Computed values

* Na2BrI (Imma): LDA volume 28 Å³ per atom
* monoclinic Si₂SO₃ (Cc), ordered P1 structure with 54% unlike-atom pairs: SevenNet-l3i5 (machine-learned potential) volume 17 Å³ per atom
* trigonal HgGeS (P3m1): r2SCAN+rVV10 volume 25 Å³ per atom
* rhombohedral In₂Ga₅PSb₆ (R3m), uniaxial strain ∥ [0001]: +1.2%: CHGNet 0.3.0+D3(BJ) (machine-learned potential) (remark: doubtful: it relaxed to a cell whose proportions differ from the given one's by over 8%) volume 28 Å³ per atom
* monoclinic Zn₂SSe (Cm): Stillinger-Weber (force field) volume 21 Å³ per atom
* tetragonal YIrFeB₂ (I-4m2): HISS volume 13 Å³ per atom
* Ti2Nb2FeAl7 (Imm2): PBEsol volume 15 Å³ per atom
* CoNi2Cu2Al5 (P4mm): PBEsol volume 12 Å³ per atom
* monoclinic Ti₂Fe₃Co₂ (Cm): MACE-MPA-0 (machine-learned potential) volume 13 Å³ per atom
* Co3In2 (P-3m1): TM volume 15 Å³ per atom
* Mg3HgSe4 (Pmm2): mBEEF volume 27 Å³ per atom
* Zn3SeTe2 (C222), +1.5% biaxial strain in the (001) plane: r2SCAN volume 25 Å³ per atom
* cubic SnSTe (F-43m): PBEsol volume 28 Å³ per atom
* Rh3Cd2In (P4/mmm): HSE06 volume 16 Å³ per atom
* rhombohedral TiSHCl (R3m): rVV10 volume 15 Å³ per atom
* tetragonal MgZnCu₂N (P4/mmm): r2SCAN volume 14 Å³ per atom
* hexagonal Au₂PbGa₂ (P6₃/mmc): r2SCAN+rVV10 volume 21 Å³ per atom
* SrTlO6Br (P312): r2SCAN (remark: doubtful: two programs disagree under PBEsol) volume 15 Å³ per atom
* Y2AsBi (P4/mmm): BLYP volume 30 Å³ per atom
* monoclinic CeFeC₂ (Cc): r2SCAN volume 13 Å³ per atom
* monoclinic HfTi₂Zn₂Al₂ (C2/m), under biaxial strain of +2.25% in the (001) plane: PET-MAD-S 1.6 (machine-learned potential) volume 17 Å³ per atom
* RuNiPtAl (F-43m): PET-OMat-S (machine-learned potential) volume 14 Å³ per atom
* orthorhombic AuSbS₂ (Pnma), at a pressure of 3 GPa: PBEsol volume 21 Å³ per atom
* tetragonal U₂Ta (I4/mmm): MACE-MPA-0 (machine-learned potential) volume 20 Å³ per atom
* SrTaO2 (C2/m): OFR2 volume 13 Å³ per atom
* BaIr (R-3m): r2SCAN volume 38 Å³ per atom
* NiTi austenite, at a pressure of 16 GPa: r2SCAN-L volume 12 Å³ per atom [experimental value: NiTi (P21/m) at ambient pressure: volume = 13.69 Å³/atom (diffraction)]
* C6H12O6Re2S2 (P-1), at 8 GPa: vdW-DF-cx (remark: doubtful: the cell isn't fully relaxed) volume 8 Å³ per atom [experimental value: C6H12O6Re2S2 (P-1) at ambient pressure: volume = 11.32 Å³/atom (173 K, diffraction)]
* Zr2MnIr2CuAl2 (P-4m2): HSE03 volume 15 Å³ per atom
* tetragonal La₅SbBi₄ (I4/m): r2SCAN volume 37 Å³ per atom
* La4Se3 (R-3m): rev-vdW-DF2 volume 31 Å³ per atom
* tetragonal Ta₄VWMn₂ (P4/mmm): GAM volume 15 Å³ per atom